Calculated properties

At the PET-MAD-S 1.6 (machine-learned potential) level, InGa4P2Sb3 (R3m) (remark: without LO-TO splitting) shows a highest zone-center phonon frequency of 356 cm⁻¹.

At the GFN1-xTB (tight binding) level, SiGe (Cm) (at 3 GPa) (remark: without LO-TO splitting) shows a highest zone-center phonon frequency of 459 cm⁻¹. When Si0.5Ge0.5 (diamond-type random alloy, Fd-3m) is measured, the highest zone-centre phonon is 490 cm⁻¹ (film, 300 K, Raman scattering).

At the GGA-PBEsol level, SiGe4C (P3m1) (remark: without LO-TO splitting) shows a highest zone-center phonon frequency of 633 cm⁻¹.

According to r²SCAN, CaAs3 (C2/m) (remark: without LO-TO splitting) has a highest zone-center phonon frequency of 252 cm⁻¹.

At the r²SCAN level, Zn5S2SeTe2 (R3m) (remark: without LO-TO splitting) shows a highest zone-center phonon frequency of 327 cm⁻¹.

According to SevenNet-l3i5 (machine-learned potential), ZrRuRhGa (F-43m) (+3.38% shear deformation between [110] and [001]) (remark: without LO-TO splitting) has a highest zone-center phonon frequency of 189 cm⁻¹.

According to GGA-PBEsol, PdNiAuIn (Pmmm) (-3% biaxial strain in the (001) plane, other dimensions held) (remark: without LO-TO splitting) has a highest zone-center phonon frequency of 239 cm⁻¹.

According to PET-MAD-S 1.6+D3(BJ) (machine-learned potential), KCaP (P-62m) (remark: without LO-TO splitting) has a highest zone-center phonon frequency of 308 cm⁻¹.

At the PET-MAD-S 1.6 (machine-learned potential) level, Cd2GeSiAs4 (I-4) (remark: without LO-TO splitting) shows a highest zone-center phonon frequency of 371 cm⁻¹.

According to GGA-PBEsol, Y2SiSe (I41/amd) (remark: without LO-TO splitting) has a highest zone-center phonon frequency of 290 cm⁻¹.

At the GGA-PBEsol level, Tl2HSBr (P21/m) (-1% axial strain in the [100] direction) (remark: without LO-TO splitting) shows a highest zone-center phonon frequency of 2480 cm⁻¹.

According to r²SCAN, Ruddlesden–Popper Sr3Ti2O7 (I4/mmm) (+1.6% biaxial strain parallel to (001)) (remark: without LO-TO splitting) has a highest zone-center phonon frequency of 705 cm⁻¹.

According to HSE, barium disulfide (BaS2) (Immm) (+3.6% biaxial strain parallel to (010)) (remark: without LO-TO splitting) has a highest zone-center phonon frequency of 507 cm⁻¹. Experimentally, BaS2 (C2/c) has a highest zone-centre phonon of 474 cm⁻¹ (nanostructure, Raman).

At the HSE level, Ba2CuZn (R3m) (at 4.5 GPa) (remark: without LO-TO splitting) shows a highest zone-center phonon frequency of 158 cm⁻¹.

According to r²SCAN, Rb5Na3S4 (Pm) (remark: without LO-TO splitting) has a highest zone-center phonon frequency of 226 cm⁻¹.

According to r²SCAN, Cu2CdTiS4 (I-42m) (-1.5% axial strain in the [100] direction) (remark: without LO-TO splitting) has a highest zone-center phonon frequency of 413 cm⁻¹.

At the r²SCAN level, ZrTi2CuCd2 (I4/mmm) (remark: without LO-TO splitting) shows a highest zone-center phonon frequency of 214 cm⁻¹.

According to MACE-MPA-0 (machine-learned potential), DyMn2Si2 (I4/mmm) (remark: without LO-TO splitting) has a highest zone-center phonon frequency of 349 cm⁻¹.

At the GGA-PBEsol level, MgCd2S3 (P-3m1) (remark: without LO-TO splitting) shows a highest zone-center phonon frequency of 315 cm⁻¹.

At the HSE level, ZrCu2 (P21/m) (fixed ZrGe2 cell) (remark: without LO-TO splitting) shows a highest zone-center phonon frequency of 209 cm⁻¹.

According to PET-MAD-S 1.6+D3(BJ) (machine-learned potential), Mg2PbSiSb4 (I-4) (+1.6% biaxial strain parallel to (001)) (remark: without LO-TO splitting) has a highest zone-center phonon frequency of 329 cm⁻¹.

According to rVV10, Sn2PtSSe5 (P3m1) (at 6 GPa) (remark: without LO-TO splitting) has a highest zone-center phonon frequency of 290 cm⁻¹.

At the r²SCAN level, Ba4TeSI2 (P2/m) (remark: without LO-TO splitting) shows a highest zone-center phonon frequency of 186 cm⁻¹.

According to MACE-MPA-0 (machine-learned potential), V2B3 (Cmcm) (-2% biaxial strain parallel to (001)) (remark: without LO-TO splitting) has a highest zone-center phonon frequency of 944 cm⁻¹.